Calculated properties

B3LYP gives dhcp La (P63/mmc, #194) a shear modulus of a randomly oriented polycrystal of 13.9 GPa, an effective isotropic Young modulus Y of 35.5 GPa, an isotropic Poisson's ratio of 0.276, a stiffness matrix element C11 of 46.5 GPa, a stiffness matrix element C12 of 19.4 GPa and a stiffness matrix element C13 of 14.0 GPa. When it is measured, the shear modulus is 14.3 GPa (dhcp, 300 K), the Young's modulus is 37.9 GPa and the Poisson's ratio is 0.288 (derived from other measured elastic data).
SCAN gives AlB2-type TiB2 a shear modulus of a randomly oriented polycrystal of 269 GPa, an effective isotropic Young modulus Y of 603 GPa, an isotropic Poisson's ratio of 0.119, a stiffness matrix element C11 of 685 GPa, a stiffness matrix element C12 of 66.9 GPa and a stiffness matrix element C13 of 107 GPa. Experimentally, TiB2 (P6/mmm) has a shear modulus of 264.3 GPa, a Young's modulus of 560 GPa (298 K), a Poisson's ratio of 0.11 (298 K), a C11 of 654.4 GPa (single crystal, 300 K), a C12 of 48 GPa (single crystal, dynamic resonance) and a C13 of 98.4 GPa (single crystal, 300 K, rectangular parallelepiped resonance).
vdW-DF-cx gives galaxite (MnAl2O4) a shear modulus of a randomly oriented polycrystal of 74.8 GPa, an effective isotropic Young modulus Y of 198 GPa, an isotropic Poisson's ratio of 0.325, a stiffness matrix element C11 of 263 GPa, a stiffness matrix element C12 of 152 GPa and a stiffness matrix element C13 of 152 GPa. In the lab, MnAl2O4 (Fd-3m) shows a shear modulus of 88.7 GPa (single crystal, Brillouin scattering), a C11 of 271.3 GPa (single crystal, Brillouin scattering) and a C12 of 164.8 GPa (single crystal, Brillouin scattering).
PBE0 predicts that KF (Fm-3m, #225) has a shear modulus of a randomly oriented polycrystal of 17.8 GPa, an effective isotropic Young modulus Y of 44.9 GPa, an isotropic Poisson's ratio of 0.264, a stiffness matrix element C11 of 65.5 GPa, a stiffness matrix element C12 of 14.9 GPa and a stiffness matrix element C13 of 14.9 GPa. When it is measured, the shear modulus is 16.7 GPa (rock salt, 295 K, Hill average of single-crystal constants, ultrasonic pulse), the Young's modulus is 41 GPa, the Poisson's ratio is 0.28, the C11 is 65.6 GPa (NaCl type, single crystal, 298 K) and the C12 is 15 GPa (cubic, single crystal, 298 K).
revPBE gives L10 NbIr a shear modulus of a randomly oriented polycrystal of 104 GPa, an effective isotropic Young modulus Y of 274 GPa, an isotropic Poisson's ratio of 0.319, a stiffness matrix element C11 of 420 GPa, a stiffness matrix element C12 of 135 GPa and a stiffness matrix element C13 of 184 GPa. As measured, it has a Young's modulus of 268 GPa (L1_0).
MS2 predicts that CsCl-type TiCo has a shear modulus of a randomly oriented polycrystal of 94.1 GPa, an effective isotropic Young modulus Y of 238 GPa, an isotropic Poisson's ratio of 0.264, a stiffness matrix element C11 of 287 GPa, a stiffness matrix element C12 of 108 GPa and a stiffness matrix element C13 of 108 GPa. When it is measured, the shear modulus is 54 GPa, the Young's modulus is 143 GPa, the C11 is 203 GPa (rectangular parallelepiped resonance) and the C12 is 129 GPa (rectangular parallelepiped resonance).
revTPSS predicts that Rh has a shear modulus of a randomly oriented polycrystal of 176 GPa, an effective isotropic Young modulus Y of 442 GPa, an isotropic Poisson's ratio of 0.254, a stiffness matrix element C11 of 473 GPa, a stiffness matrix element C12 of 213 GPa and a stiffness matrix element C13 of 213 GPa. In experiments on Rh (Fm-3m), the shear modulus is 150 GPa (fcc), the Young's modulus is 386 GPa (293 K, 99% purity), the Poisson's ratio is 0.27, the C11 is 413 GPa (fcc, 300 K) and the C12 is 193.5 GPa (single crystal, 300 K).
r2SCAN+D3 predicts that chalcopyrite CdGeAs2 (I-42d, #122) has a shear modulus of a randomly oriented polycrystal of 31.4 GPa, an effective isotropic Young modulus Y of 80.9 GPa, an isotropic Poisson's ratio of 0.290, a stiffness matrix element C11 of 95.3 GPa, a stiffness matrix element C12 of 49.0 GPa and a stiffness matrix element C13 of 51.4 GPa. Experiment gives it a shear modulus of 28 GPa, a Young's modulus of 76 GPa, a Poisson's ratio of 0.315, a C11 of 94.5 GPa (tetragonal, single crystal, 298 K), a C12 of 60.5 GPa (single crystal) and a C13 of 59.6 GPa (single crystal).
vdW-DF2 predicts that rhombohedral Bi has a shear modulus of a randomly oriented polycrystal of 9.60 GPa, an effective isotropic Young modulus Y of 25.0 GPa, an isotropic Poisson's ratio of 0.302, a stiffness matrix element C11 of 52.7 GPa, a stiffness matrix element C12 of 17.0 GPa and a stiffness matrix element C13 of 13.9 GPa. In experiments on Bi (R-3m), the shear modulus is 12.5 GPa (rhombohedral), the Young's modulus is 31.7 GPa (in tension), the Poisson's ratio is 0.33 (polycrystal, 295 K), the C11 is 63.5 GPa (trigonal, single crystal, 293 K, ultrasonic), the C12 is 24.9 GPa (single crystal, 295 K) and the C13 is 24.7 GPa (trigonal, single crystal, 298 K, adiabatic).
HSE06 predicts that cubic ThO2 has a shear modulus of a randomly oriented polycrystal of 98.0 GPa, an effective isotropic Young modulus Y of 254 GPa, an isotropic Poisson's ratio of 0.293, a stiffness matrix element C11 of 384 GPa, a stiffness matrix element C12 of 115 GPa and a stiffness matrix element C13 of 115 GPa. When ThO2 (Fm-3m) is measured, the shear modulus is 98.7 GPa (ceramic, extrapolated to zero porosity), the Young's modulus is 240 GPa (typical, dense ceramic), the Poisson's ratio is 0.297 (polycrystal, 298 K, resonance), the C11 is 367 GPa (cubic, single crystal, 298 K) and the C12 is 111.6 GPa (fluorite, single crystal, 300 K, time-domain Brillouin scattering).
r2SCAN+rVV10 predicts that Eu (Im-3m) has a shear modulus of a randomly oriented polycrystal of 9.97 GPa, an effective isotropic Young modulus Y of 24.8 GPa and an isotropic Poisson's ratio of 0.244. As measured, Eu (bcc, Im-3m) has a shear modulus of 7.9 GPa (300 K), a Young's modulus of 18.2 GPa and a Poisson's ratio of 0.152.
r2SCAN+D4 gives cubic Laves phase ZrCr2 a shear modulus of a randomly oriented polycrystal of 58.1 GPa, an effective isotropic Young modulus Y of 138 GPa and an isotropic Poisson's ratio of 0.184.